DFT results

Formula  Symmetry  Case  Functional  Remark  Result  measured
dolomite calcium magnesium carbonate  R-3  -  RPBE  -  bulk modulus B 77 GPa  bulk modulus = 94 GPa (dolomite)
reedmergnerite (NaSi₃BO₈)  -  -  revPBE+D3  -  elastic stiffness coefficient c33 112 GPa; elastic stiffness coefficient c44 55.0 GPa; elastic stiffness coefficient c66 36.9 GPa  -
orthorhombic rhenium(VII) oxide  P2₁2₁2₁  -  r2SCAN+rVV10  -  cohesion energy 5.64 eV per atom  cohesive energy = 5.2299 eV per atom (rhombic, 0 K)
cubic thallium vanadium sulfide  I-43m  -  BLYP  -  E_form -0.74 eV per atom  -
cubic ytterbium hexaboride  Pm-3m  -  SCAN  -  sound velocity, longitudinal 7.00 km s⁻¹; transverse sound speed cT 3.93 km s⁻¹; Debye temperature θD 553 K  Debye temperature = 763 K
rhombohedral vanadium(III) chloride  R-3  -  B3LYP  -  calculated E_gap 2.91 eV  VCl3 (R-3): band gap = 2.08 eV (film, 1 layer, 4.3 K, scanning tunnelling spectroscopy)
Be3Mn4Si3O12S  P-43n  -  revPBE+D3  D3 may have made this false  Mn spin magnetic moment ms 3.92 Bohr magnetons  -
monoclinic LuCd₄O(BO₃)₃  Cm  -  HSEsol  -  calculated E_gap 3.73 eV  -
KPb2Cl5  P21/c  -  LAK  -  isotropic modulus of rigidity 11.9 GPa; E_iso 31.0 GPa; Poisson's ratio of a randomly oriented polycrystal 0.305; elastic stiffness coefficient c11 44.6 GPa; elastic stiffness coefficient c12 19.8 GPa; elastic stiffness coefficient c13 21.8 GPa  shear modulus = 14.3 GPa (G66, approximate), Young's modulus = 24.9 GPa (E2, approximate)
benitoite-type BaTiSi₃O₉  -  -  DFT (PBEsol)  -  bulk modulus B 116 GPa  bulk modulus = 117.9 GPa (benitoite, low-pressure hexagonal, single crystal, single-crystal X-ray diffraction compression)
rhombohedral lanthanum aluminate  -  -  BLYP  -  cell length a 5.468 Å; c lattice constant 13.325 Å  a = 3.792 Å (pseudocubic perovskite, single crystal, pseudocubic cell)
trigonal CTGS  P321  -  revTPSS  -  bulk modulus B 106 GPa  -
orthorhombic sodium ditungstate  Cmce  -  PBE0  -  calculated E_gap 6.33 eV  -
orthorhombic manganese sulfate  Cmcm  -  RPBE  -  E_form -1.29 eV per atom  formation enthalpy = -1064 kJ/mol (298 K)
tetragonal Pb₂MnO₄  P-42₁c  lattice parameters and atomic positions from r2SCAN+U  HSE06 hybrid DFT  -  calculated minimum direct band gap 2.69 eV  -
orthorhombic cesium thiocyanate  Pnma  -  DFT-LDA  -  elastic stiffness coefficient c33 40.6 GPa; elastic stiffness coefficient c44 2.4 GPa; elastic stiffness coefficient c66 3.8 GPa  -